| crystal | space group | system | theory | volume per atom [Å³/atom] | measured |
|---|---|---|---|---|---|
| Au$_{5}$AgSe$_{3}$ | P6$_{3}$/mcm | - | r2SCAN+rVV10 | 21.0 | - |
| Ag2Zn3SiAs4 | Pmma | - | r2SCAN+rVV10 | 20.2 | - |
| Ru$_{4}$Fe$_{3}$Cs$_{3}$O$_{16}$ | P-43m | - | r2SCAN+U | 19.9 | - |
| GeIrF$_{8}$ | C2 | - | r2SCAN+rVV10 | 11.6 | - |
| HfCuO$_{3}$ | P6$_{3}$mc | - | r2SCAN+U | 11.5 | - |
| VIrO$_{3}$ | Pm | - | r2SCAN+U | 10.6 | - |
| Cu$_{4}$BaN$_{2}$ | C2/m | - | DFT-r2SCAN | 14.3 | - |
| FeIn2Si | Cm | - | DFT-r2SCAN | 18.8 | - |
| Ni$_{2}$WV | P-1 | - | DFT-r2SCAN | 12.4 | - |
| RuTi$_{4}$Ge | Cmmm | - | DFT-r2SCAN | 15.6 | - |
| Ga$_{2}$Ca$_{2}$Te$_{5}$ | Pbca | spin polarisation off | DFT-r2SCAN | 31.6 | - |
| Be$_{4}$Ni$_{3}$Co | Im-3m | - | DFT-r2SCAN | 8.6 | - |
| Ga$_{5}$CuO$_{8}$ | P2$_{1}$/m | spin polarisation off | DFT-r2SCAN | 10.5 | - |
| Fe$_{3}$Nb$_{5}$ | P4/mmm | - | DFT-r2SCAN | 15.7 | - |
| ScNi$_{2}$S$_{4}$ | C2/m | - | DFT-r2SCAN | 17.2 | - |
| MoMg$_{3}$N$_{4}$ | P2/c | - | DFT-r2SCAN | 10.2 | - |
| SiS$_{3}$ | Pmma | - | r2SCAN+rVV10 | 23.0 | - |
| ZrFe4Si2 | P42/mnm | no spin | DFT-r2SCAN | 12.3 | - |
| Cd2AsSe4F | P21/m | - | r2SCAN+rVV10 | 26.4 | - |
| rhombohedral Ni$_{3}$S$_{2}$ | - | - | DFT-r2SCAN | 13.1 | volume = 13.50 Å³/atom (diffraction) |
| Ag2MgSiS4 | I-42m | - | DFT-r2SCAN | 21.7 | - |
| Sc$_{4}$C$_{3}$ | R-3m | - | DFT-r2SCAN | 14.5 | - |
| TlPr2MnTe5 | Pbam | - | DFT-r2SCAN | 33.5 | - |
| Rh$_{2}$Y$_{3}$Ge | C2/c | - | DFT-r2SCAN | 21.9 | - |